Calculated properties

Formula, Symmetry, Case, observed, Method, Remark, Largest on-site spin moment [Bohr magnetons]
tetragonal HfO₂, -, "Ta-for-Hf substitution (Ta_Hf), 1-in-8 replacement", -, PBEsol, doubtful, 0.667
ZnSnO3, R32, "Bi substituting for Sn, 1 in 8", -, LDA, -, 0.149
MoSn₂S₆, C2/m, -, -, HSE03, -, 1.691
2H-MoS₂, P6₃/mmc, "neutral antisite Mo on the S sublattice (Mo_S), 24-site supercell", -, rev-vdW-DF2, -, 1.642
Heusler Co₂FeSi, -, -, "ordered moment = 2.6 μB (L2_1 full Heusler, for Fe, 300 K, XMCD at L2)", PBEsol, -, 2.698
Sr₂TiVO₆, P4/mmm, -, -, WC, doubtful: the smearing may have much effect on the result, 0.714
CoZnTe₂, P4̄m2, +3% biaxial strain in the (001) plane, -, r²SCAN, -, 2.118
HfSiC₂, R3m, "Y-for-Hf substitution (Y_Hf), (0001) biaxial strain ε∥ = +2.25% (ordered-cell indexing), 1 of 7 sublattice sites", -, LDA, -, 0.189